Computed values

Formula & Symmetry & System & Functional & Remark & Volume [Å³/atom] & measured \\
\hline
ordered CsNi₂Se₁.₅S₀.₅ & Amm2 & - & GAM & - & 24.3 & - \\
AlB₂As₃ & I-4m2 & - & PET-OMat-S (machine-learned potential) & - & 16.9 & - \\
RbCaSb & P4/nmm & - & PBEsol & - & 39.6 & - \\
SrCa2Cd3Se6 & C2 & - & PET-OMat-S+D3(BJ) (machine-learned potential) & - & 24.9 & - \\
Li₇TaO₆ (lithium tantalum oxide) & R3 & - & r²SCAN+SOC & - & 9.1 & - \\
ordered Cd₀.₅Mg₀.₅Se₀.₂₅S₀.₇₅ & C2 & - & PET-MAD-S 1.6 (machine-learned potential) & - & 24.8 & - \\
Rb2CrCl4 & I4/mmm & - & HISS & - & 29.8 & volume 29.78 Å³/atom (diffraction) \\
SrHg₂O₃ (strontium mercury oxide) & Immm & - & r2SCAN & - & 15.9 & - \\
Ni-Cu compound NiCu₂ & I4/mmm & - & HSEsol & - & 10.9 & - \\
La-Cd-Al compound LaCd₃Al₂ & P6/mmm & - & rev-vdW-DF2 & - & 23.2 & - \\
eta-Mn3N2 & I4/mmm & -0.8% uniaxial strain along [001] & HSE06 & - & 11.2 & - \\
wurtzite beryllium sulfide & P6₃mc & at 3 GPa & PBEsol & - & 13.8 & - \\
Mo-Pt-Cu compound Mo₄Pt₃Cu & Cmm2 & - & PBEsol & - & 14.5 & - \\
Ba₂Ga₂O₅ (barium gallium oxide) & Imma & - & MACE-MPA-0 (machine-learned potential) & - & 15.2 & - \\
Nb2AlC & R-3m & -1.5% biaxial strain in the (0001) plane & HSE06 & - & 14.4 & - \\
YAuInGa4 & P4/mmm & - & PBEsol & - & 19.8 & - \\
FrLuSe₂ (francium lutetium selenide) & R-3m & - & r2SCAN & - & 32.1 & - \\
Ca2LaRuO6 & P-1 & - & SevenNet-l3i5+D3(BJ) (machine-learned potential) & not the ground state; doubtful & 13.9 & - \\
Al3B3P4As2 & P3m1 & - & PET-OMAD-S (machine-learned potential) & - & 16.5 & - \\
LiRuF₆ (lithium ruthenium fluoride) & P312 & - & r²SCAN+D3(BJ) & - & 11.6 & - \\
InClBr₂ & P1 & - & PET-MAD-S 1.6+D3(BJ) (machine-learned potential) & - & 29.7 & - \\
MgNi2Al & P4/mmm & - & r2SCAN & - & 12.7 & - \\
aluminum diboride (AlB₂) & P6/mmm & - & SOGGA & - & 8.4 & - \\
Rb₂AuCl (rubidium gold chloride) & Cmcm & +1.2% [010] uniaxial strain & r2SCAN & - & 36.9 & - \\
Pd-Cd-In compound Pd₉CdIn₂ & P-3m1 & - & LDA & - & 15.2 & - \\
Zr₃C₂ (zirconium carbide) & R3m & - & PBEsol & - & 15.3 & - \\
Ru-Pt compound Ru₂Pt & C2/c & - & HSE06 & - & 13.8 & - \\
Ag₂MgSiSe₄ & I-42m & +3% [001] uniaxial strain & HSE06 & - & 25.5 & - \\
AlGa₂NSb₂ & Imm2 & - & PET-MAD-S 1.6 (machine-learned potential) & - & 21.2 & - \\
ordered In₀.₅Ga₀.₅P₀.₅Sb₀.₅ & R3m & +2.4% [0001] uniaxial strain & PBEsol & - & 27.4 & - \\
BaTiN₂ (barium titanium nitride) & I-42d & at 5 GPa & PET-MAD-S 1.6 (machine-learned potential) & - & 16.2 & - \\
Al₅PBi₂Sb₂ & R3m & - & r2SCAN & - & 28.6 & - \\